Simulation summary

Crystal, Symmetry, Case, Theory, Remark, Result, lab value
CaSb2O6, No. 12, -, r2SCAN meta-GGA, -, cell volume per atom 14.0 Å³/atom, "CaSb2O6 (P-31m): volume = 13.27 Å³/atom (294 K, diffraction)"
NiGeO3, No. 161, -, r²SCAN50, not the ground state, maximum site-projected spin moment 1.820 Bohr magnetons, -
Be2SSe, P-4m2, +2% biaxial strain in the (100) plane, PET-OMAD-S+D3(BJ) (machine-learned potential), -, strain energy Es 7.224 meV/atom; average in-plane stress (σxx + σyy)/2 (tensile > 0) 3.767 GPa, -
Zr4Ta4Al3Ga, No. 38, -, DFT (PBEsol), -, formation energy per atom -0.30 eV atom⁻¹, -
LaAlCl6, No. 225, -, DFT (PBEsol), -, calculated direct band gap 3.838 eV, -
ZrNi5, No. 65, "+1.6% strain along [010], no Poisson relaxation", r2SCAN meta-GGA, -, mean distance to the closest neighbouring atom 2.504 Å; shortest Zr–neighbor distance in the first coordination shell 2.596 Å; longest Zr bond length in the first coordination shell 2.653 Å, -
Ta2Mo2GeSi, P4mm, -, SevenNet-0 (machine-learned potential), without LO-TO splitting, highest Γ-point phonon frequency 380 cm⁻¹, -
CaPtAsN, No. 129, -, r2SCAN meta-GGA, -, formation energy per atom -0.65 eV atom⁻¹, -
Ti4IrAg, No. 123, -, DFT (PBEsol), -, DOS within ~0.2 eV of EF 0.533 states/eV per atom; VRH shear modulus G 72.99 GPa; VRH-averaged elastic modulus E 188.8 GPa; C11 267.6 GPa; C12 91.17 GPa; C13 122.5 GPa, -
InAl2As3, No. 31, -, MGGAC, -, me* 0.34 m_0, -
Cd5OSe4, No. 119, -, r2SCAN meta-GGA, -, formation energy per atom -0.80 eV atom⁻¹, -
AlInGa2As3Sb, No. 38, biaxially strained by +3% in the (001) plane, r2SCAN meta-GGA, -, cell volume per atom 26.5 Å³/atom, -